| compound | space group | system | method | remark | result | experiment |
|---|---|---|---|---|---|---|
| ordered PtGe0.5Si0.5 | Pmc2_1 | - | LDA | - | a-axis lattice constant 3.638 Å; b lattice parameter 5.969 Å; c-axis lattice parameter 5.626 Å; mass per unit volume 13.34 g/cm^3; average nearest-neighbor distance 2.420 Å; shortest interatomic contact 2.380 Å | - |
| wurtzite ZnO (10-10) surface | - | 5.7 Å thick layer | PBE+D4 | - | IP 5.9 eV | ionisation energy 7.82 eV ((10-10) face) |
| ordered WGe0.5Si1.5 | Cm | substitutional gallium impurity at the germanium site, 25% Ga doping | PBEsol | - | N(E) within ~0.4 eV of E_F 0.209 states/eV per atom | - |
| Pb2SSe | R-3m | Al substituting for Pb, 1 in 14 | PBEsol | - | a-axis lattice constant 4.226 Å; c-axis lattice parameter 20.54 Å; avg. dopant–NN distance (6 neighbors) 2.564 Å; relative change in mean atomic volume -2.720 % | - |
| cuprite-type Ag2O (111) surface | - | 10.9 Å thick layer | LDA | - | calculated bandgap energy 0.4 eV | Ag2O (Pn-3m): band gap 1.46 eV (p-type) |
| Ag6AsPO8 | P23 | - | PBE | - | ΔH_mix relative to Ag3PO4 (P-43n) and Ag3AsO4 (P-43n) 2.707 meV per atom | - |
| ordered Si1.5Ge1.5N4 | Pm | neutral nitrogen vacancy (site 2 of 8), 28 atoms/cell | PBEsol | - | total spin magnetic moment of the cell 1 μ_B; maximum site-projected spin moment 0.168 μ_B | - |
| In6Sn | C2/m | (110) surface, 9.7 Å film | PBEsol | - | electron work function 3.9 eV | - |
| Ti5Si3C | P63/mcm | Zr substituting for Ti (8-fold site), 1 in 20 | PBEsol | - | N(E) within ~0.4 eV of E_F 0.568 states/eV per atom | - |
| Zr2TiN3 | P-3m1 | neutral zirconium vacancy, 24 atoms/cell | optB88-vdW | - | N(E) within ~0.4 eV of E_F 0.343 states/eV per atom | - |
| InS | P6_3/mmc | isolated sheet, 3-layer-thick film | PBE+D3(BJ) | - | electron affinity (EA) 4.8 eV | - |
| Cu4SrAs2 | R-3m | substitutional selenium impurity at the arsenic site, 1/8 substitution | r2SCAN | - | energy of substitution -0.1 eV | - |
| GeSSe | - | neutral sulfur vacancy in a sheet, pure-element reservoirs, 36-atom supercell | PBE | doubtful | defect formation energy 0.3 eV | - |
| ordered Ga0.5Al0.5As | Cm | neutral aluminum-on-gallium antisite defect (site 2 of 4), pure-element reservoirs, 32-atom supercell | PBE | doubtful: it includes the strain energy of another functional's geometry | defect formation energy -0.3 eV | - |
| cubic InN (110) surface | - | 7.1 Å thick layer | PBE+D3(BJ) | doubtful: it includes the strain energy of another functional's geometry | specific surface energy 1.6 J m-2 | - |
| ordered Cd0.5Hg0.5Te (11-20) surface | P3m1 | 9.2 Å thick layer | PBE+D3(BJ) | - | electron affinity (EA) 3.6 eV | - |